First-principles data

Calculations on the tin silicide Sn₂Si (C2/m) with HISS+SOC yield a calculated band gap of 0.00 eV.

Calculations on ordered Sn₀.₅Ge₀.₅S₀.₂₅Se₀.₇₅ (Pm) (biaxially strained by +1% in the (001) plane) with HSE06 yield a calculated band gap of 1.23 eV.

Calculations on Ag2CdGeTe2Se2 (C2) (+1.5% biaxial strain in the (100) plane) with TASK yield a calculated band gap of 0.65 eV.

Calculations on the lanthanum calcium titanium oxide La₂CaTiO₆ (R3̄) (using the La₂PbTiO₆ cell parameters) with HSE06 yield a calculated band gap of 4.69 eV.

Calculations on MgLa₂Al₇ intermetallic (P4̄m2) with HSE06 yield a calculated band gap of 0.00 eV.

With BEEF-vdW, we obtain for ordered Mg₀.₅Hg₀.₅Se₀.₅Te₀.₅ (R3m) a calculated band gap of 0.20 eV.

Calculations on 4H-gold (initialized in the P63/mmc phase) with rSCAN yield a calculated band gap of 0.00 eV. Measurements on Au (Fm-3m) find a band gap of 0 eV (a metal, no gap).

Calculations on the calcium magnesium silicide Ca₅Mg₃Si₄ (P4̄3m) with LDA yield a calculated band gap of 0.67 eV.